First-principles data

SrB$_2$O$_4$ (space group Cccm, #66), with the lattice vectors of CaB$_2$O$_4$ by GGA-PBEsol → minimum optical phonon frequency ω$_{min}$ at the Γ point (imaginary modes negative) -42.12 1/cm, orientationally averaged electronic relative permittivity ε$_r$,∞ 3.050, long-wavelength refractive index n$_∞$ averaged over polarisation directions 1.746; vs measured: unstrained SrB2O4 (Pbcn): refractive index 1.66 (powder, at 589 nm, greatest principal value, grain immersion)
LiCu3 (space group Pm-3m) by rev-vdW-DF2 → minimum optical phonon frequency ω$_{min}$ at the Γ point (imaginary modes negative) 168.5 1/cm
MoPt3 (space group Pmmn) by HSE → minimum optical phonon frequency ω$_{min}$ at the Γ point (imaginary modes negative) 85.89 1/cm
Cu$_2$CaSiS$_4$ (space group I$\bar{4}$2m, #121), +1.6% [100] uniaxial strain by GGA-PBEsol → minimum optical phonon frequency ω$_{min}$ at the Γ point (imaginary modes negative) 58.02 1/cm, orientationally averaged electronic relative permittivity ε$_r$,∞ 7.108, long-wavelength refractive index n$_∞$ averaged over polarisation directions 2.666
ZnO (space group F-43m), -2.4% uniaxial strain along [110], other dimensions held by optB86b-vdW → minimum optical phonon frequency ω$_{min}$ at the Γ point (imaginary modes negative) 391.0 1/cm
OsAsSe (space group P2$_1$/c, #14) by HSE → minimum optical phonon frequency ω$_{min}$ at the Γ point (imaginary modes negative) 120.7 1/cm
Ga2AlAsSb2 (space group Imm2) by r²SCAN → minimum optical phonon frequency ω$_{min}$ at the Γ point (imaginary modes negative) 62.36 1/cm
Li$_2$Sr$_2$SiGe (space group P4mm, #99) by GGA-PBEsol → minimum optical phonon frequency ω$_{min}$ at the Γ point (imaginary modes negative) 94.35 1/cm
Cu$_3$AsSe$_4$ (space group P$\bar{4}$3m, #215), at 1 gigapascals by HSE → minimum optical phonon frequency ω$_{min}$ at the Γ point (imaginary modes negative) 54.91 1/cm
MoNbSi$_2$C$_4$ (space group P3m1, #156), at 4 gigapascals by r²SCAN → minimum optical phonon frequency ω$_{min}$ at the Γ point (imaginary modes negative) 78.78 1/cm
AlHg$_3$La (space group I4mm, #107), (001) in-plane biaxial strain of +0.5% by GGA-PBEsol → minimum optical phonon frequency ω$_{min}$ at the Γ point (imaginary modes negative) 31.63 1/cm
chalcopyrite MgSiN$_2$, at 5 gigapascals by PET-MAD-S 1.6+D3(BJ) (machine-learned potential) → minimum optical phonon frequency ω$_{min}$ at the Γ point (imaginary modes negative) 303.1 1/cm, κ$_l$,avg (300 K) 65.56 W/m-K, lattice thermal conductivity perpendicular to the c axis at room temperature 68.37 W/m-K, lattice contribution to the c-axis thermal conductivity at room temperature 59.95 W/m-K, isotopically pure lattice thermal conductivity κ$_{pure}$ at room temperature, averaged over x, y and z 69.92 W/m-K; vs measured: MgSiN2 (Pna21) at ambient pressure: thermal conductivity 21.9 W/(m K) (ceramic), thermal conductivity 23 W/(m K) (ceramic, 300 K)